Simulation summary

According to DFT (r2SCAN), spinel CdCr2O4 has a volume of 11 Å³/atom. Measurements on CdCr2O4 (Fd-3m) find a volume of 11.34 Å³/atom (diffraction).
At the DFT (r2SCAN) level, a neutral O vacancy in NbVO5 (space group P4/nmm) shows a change of the net moment by a vacancy of 0.00 μB.